Within revPBE+D3, KSb5S8 (Pc) is found to have a mean atomic volume of 24.0 Å³ per atom.
As measured, As3Sn4 (R-3m) has a volume of 24.76 Å³/atom (diffraction). Within r2SCANh, rhombohedral As$_3$Sn$_4$ (R$\bar{3}$m) is found to have a mean atomic volume of 25.6 Å³ per atom.
PbAlO(BO3) (Pnma) was studied in optB88-vdW, where its calculated E$_g$ (direct) equals 2.98 eV.
In the lab, SnV3 (Pm-3n) shows a band gap of 0 eV (A15, a metal, no gap). A15 SnV$_3$ was studied in PBE, where its calculated VBM–CBM gap equals 0.00 eV.